Computed values

| crystal | space group | experimental value | method | remark | result |
|---|---|---|---|---|---|
| Pr₂ScGaO₆ | P2₁/c, no. 14 | - | HSE06 | 4f levels left out | calculated lowest direct bandgap 6.14 eV; calculated E_g^SOC 6.13 eV |
| TlY3O6 | Ia-3 | - | HSE06 | - | calculated lowest direct bandgap 2.81 eV; density ρ 6.34 g cm⁻³; energy above the convex hull of competing phases 22 meV/atom |
| Li₄Mg₂Bi₂Se | P-3m1, no. 164 | - | HSE06 | - | calculated lowest direct bandgap 1.54 eV; calculated E_g^SOC 0.81 eV |
| La5Y3O12 | I213 | - | HSE06 | - | calculated lowest direct bandgap 5.27 eV; density ρ 5.68 g cm⁻³ |
| strontium hafnate (SrHfO₃) | Pnma, no. 62 | SrHfO3 (Pnma): band gap 6.1 eV (film, spectroscopic ellipsometry) | HSE06 | - | calculated lowest direct bandgap 5.85 eV |
| CsMgBeClF₄ | F-43m, no. 216 | - | HSE06 | - | calculated lowest direct bandgap 6.63 eV; density ρ 3.56 g cm⁻³; energy above the convex hull of competing phases 98 meV/atom |
| IrSbS₃ | Pnma, no. 62 | - | HSE06 | - | calculated lowest direct bandgap 1.81 eV |
| Sc₆WO₁₂ | R-3, no. 148 | - | HSE06 | - | calculated lowest direct bandgap 4.84 eV |
| In2O3 | C2/m | In2O3 (D5_3, Ia-3): density 7.179 g/cm³; In2O3 (cubic, Ia-3): band gap 2.8 eV (direct) | HSE06 | - | calculated lowest direct bandgap 2.63 eV; density ρ 7.01 g cm⁻³ |
| ordered Hg₀.₅Zn₀.₅As₂ | P2₁/c, no. 14 | - | HSE06 | - | calculated lowest direct bandgap 0.76 eV; density ρ 6.15 g cm⁻³ |
| ScTaN2 | P63/mmc | - | HSE06 | - | calculated lowest direct bandgap 0.33 eV; calculated E_g^SOC 0.16 eV |
| NaPt2Au3O6 | C2/m | - | HSEsol | - | calculated lowest direct bandgap 1.59 eV; density ρ 11.93 g cm⁻³; energy above the convex hull of competing phases 20 meV/atom |
| ordered In₀.₂₅Ga₀.₇₅Te | I422, no. 97 | - | HSE06 | - | calculated lowest direct bandgap 0.20 eV |
| Na₂ZnCoO₄ | P2/c, no. 13 | - | HSE06 | - | calculated lowest direct bandgap 2.65 eV |
| LiBiMgMoO₆ | Pnma, no. 62 | - | HSE06 | - | calculated lowest direct bandgap 4.40 eV; calculated E_g^SOC 4.21 eV |
| RuPSe | P2₁/c, no. 14 | - | HSE06 | - | calculated lowest direct bandgap 2.18 eV; calculated E_g^SOC 2.01 eV |